Cd₂ZnSeTe₂ [Imm2], +2% (100) biaxial strain; GLLB-SC; harmonic mean of the directional hole effective masses 0.184 m_e
Sc₃InAlN₅ [Imm2]; DFT-PBE; harmonic mean of the directional hole effective masses 0.461 m_e
SnPbSi2O8 [Imm2], at 5 GPa; DFT-r2SCAN; harmonic mean of the directional hole effective masses 1.453 m_e
Sr₂HfTiO₆ [P4/mbm]; PBEsol+U (remark: doubtful); harmonic mean of the directional hole effective masses 0.806 m_e
K₂Ag₂SeTe [P4mm]; DFT-PBEsol (remark: doubtful); harmonic mean of the directional hole effective masses 0.279 m_e
Sr3AsCl3 [Pm-3m]; RPBE+D3; harmonic mean of the directional hole effective masses 0.381 m_e
LiMnO₂ [P2/c]; DFT-PBE; harmonic mean of the directional hole effective masses 0.857 m_e; maximum site-projected spin moment 3.444 μ_B; vs experimental value: LiMnO2 (Pmmn): ordered moment 3.69 μB (for Mn, 11 K, neutron powder diffraction)
LiInSe₂ [I4/mcm]; SCAN; harmonic mean of the directional hole effective masses 0.608 m_e